Calculated properties

When bcc tantalum is calculated with r²SCAN+SOC, the calculated band gap is 0.0 eV. When it is measured, the band gap is 0 eV (a metal, no gap).
When SnSSe (P63mc, hexagonal) is calculated with rSCAN, the calculated band gap is 0.9 eV. In experiments on SnSSe (alloy, P-3m1), the band gap is 1.59 eV (nanostructure, diffuse reflectance).
We ran HSE06@PBE on Pb2HfSnO6 (P4mm, tetragonal) (+1% (001) biaxial strain) and found that its calculated band gap is 3.6 eV.
We ran GGA-PBEsol on NaBiHf2O6 (P4/mmm, tetragonal) (P = 5 GPa) and found that its calculated band gap is 2.0 eV.
We ran DFT-LDA on a freestanding sheet of Hf2Te2P and found that its calculated band gap is 0.0 eV.
We ran DFT-LDA on Mg2SnSiN4 (I-4) (+3% biaxial strain in the (100) plane) and found that its calculated band gap is 2.1 eV.
We ran HSE on a freestanding sheet of indium monotelluride and found that its calculated band gap is 2.4 eV.
When LaLiH2F2 (R3m) (at 8 GPa) is calculated with PBE0@PBE, the calculated band gap is 4.5 eV.
When CoNi3Ge2Si2 (Pm, monoclinic) (+0.75% (001) biaxial strain) is calculated with GGA-PBEsol, the calculated band gap is 0.0 eV.
When GaAl3N4 (P3m1) (-1.5% biaxial strain in the (0001) plane, other dimensions held) is calculated with PBE+D3(BJ), the calculated band gap is 3.7 eV. Experimentally, Al0.75Ga0.25N (alloy, wurtzite, P63mc) has a band gap of 5.25 eV (film, 300 K, deep-UV photoluminescence).
We ran GGA-PBE on Lu2TaNbO8 (Immm, orthorhombic) and found that its calculated band gap is 2.3 eV.
When Sn4Ge4Te9S3 (P1, triclinic) is calculated with optB88-vdW, the calculated band gap is 0.3 eV.